According to r2SCAN meta-GGA, hcp magnesium has a V/N of 22.6 A^3/atom. In experiments on it, the volume is 23.79 Å³/atom (diffraction).
According to DFT (PBEsol), Mn2Sc Laves phase has a V/N of 13.4 A^3/atom.
According to rev-vdW-DF2, β-iron disilicide has a V/N of 12.4 A^3/atom. Experiment gives it a volume of 12.54 Å³/atom (diffraction).
At the r2SCAN meta-GGA level, α-cesium antimony chloride (P321) shows a V/N of 33.8 A^3/atom. Experimentally, it has a volume of 33.68 Å³/atom (diffraction).
At the r2SCAN meta-GGA level, thallium tetrathiophosphate (Tl3PS4) (Pnma) shows a V/N of 27.7 A^3/atom. Experimentally, Tl3PS4 (Pnma) has a volume of 26.53 Å³/atom (diffraction).
At the optB88-vdW level, Co2TiGa (Fm-3m) shows a V/N of 12.3 A^3/atom. When it is measured, the volume is 12.47 Å³/atom (diffraction).
At the optB86b-vdW level, AgTi2 (I4/mmm) shows a V/N of 16.9 A^3/atom.
According to BLYP, Ag2Gd (I4/mmm) has a V/N of 23.9 A^3/atom. Experimentally, it has a volume of 21.84 Å³/atom (diffraction).
At the HSE06 hybrid DFT level, InKSe2 (C2/c) shows a V/N of 32.6 A^3/atom. Experimentally, InKSe2 (C2/c) has a volume of 31.17 Å³/atom (diffraction).
According to optB86b-vdW, 2H-molybdenum diselenide has a V/N of 20.5 A^3/atom.
According to RPBE, MnP-type iridium monosilicide (Pnma) has a V/N of 14.6 A^3/atom. When it is measured, the volume is 13.99 Å³/atom (diffraction).
According to revPBE, PtPr (Pnma) has a V/N of 25.4 A^3/atom.
According to revPBE, hcp thulium has a V/N of 31.3 A^3/atom. In experiments on it, the volume is 30.27 Å³/atom (diffraction).
At the optB86b-vdW level, monoclinic Li2ZrO3 (C2/c) shows a V/N of 10.1 A^3/atom.
According to DFT (PBE), Ag7PbP3S12 (P21/c) (remark: it relaxed far from the starting structure) has a V/N of 23.0 A^3/atom. When Ag7PbP3S12 (P21/c) is measured, the volume is 21.37 Å³/atom (293 K, diffraction).
According to r²SCAN0, zinc-blende BeSe (F-43m) has a V/N of 17.0 A^3/atom.